Within HSE06@PBE, CsP4F13 (I-4) (uniaxial strain ε = -2.25% along [001]) is found to have a calculated direct gap Eg,dir of 6.375 eV.

In experiments on MgZnO2 (alloy, P63mc), the band gap is 4.5 eV (film). MgZnO2 (P3m1) (biaxially strained by -1.5% in the (0001) plane) was studied in PBE, where its calculated direct gap Eg,dir equals 1.808 eV.

ZnAl2S4 (Fd-3m) (uniaxial strain ε = -0.8% along [110]) was studied in HSE06@PBE, where its calculated direct gap Eg,dir equals 3.364 eV.

GeSi3O8 (C2/m) (+2% biaxial strain in the (100) plane, other dimensions held) was studied in HSE06@PBE, where its calculated direct gap Eg,dir equals 5.282 eV.

Within GW (G0W0@PBE), In2AlN3 (P-3m1) (at 4 GPa) is found to have a calculated direct gap Eg,dir of 1.772 eV.

Within GW (G0W0@PBE), SnGeO4 (Pmn21) is found to have a calculated direct gap Eg,dir of 1.967 eV.

In the lab, MgSiO3 (enstatite, Pbca) shows a band gap of 8.8 eV (300 K, normal-incidence specular reflectance). akimotoite (MgSiO3) was studied in HSE06@PBE, where its calculated direct gap Eg,dir equals 7.758 eV.

PbGeO2 (P4/nmm) was studied in PBE, where its calculated direct gap Eg,dir equals 1.556 eV.

Within r2SCAN, Pb3ZrTi2O9 (P4mm) (uniaxial strain ε = +3% along [110]) is found to have a calculated direct gap Eg,dir of 2.723 eV.

Within PBEsol, Ba3SrSn4O12 (Pmm2) (uniaxial strain ε = -2.4% along [100]) (remark: doubtful) is found to have a calculated direct gap Eg,dir of 1.366 eV.

Within HSE06@PBE, a two-dimensional (2D) nanosheet of SbInSe2Te (biaxial in-plane strain ε = +2%) is found to have a calculated direct gap Eg,dir of 0.752 eV.

Within HSE06@PBE, a two-dimensional (2D) nanosheet of CdZnCl4 (biaxial in-plane strain ε = +3.6%) is found to have a calculated direct gap Eg,dir of 5.104 eV.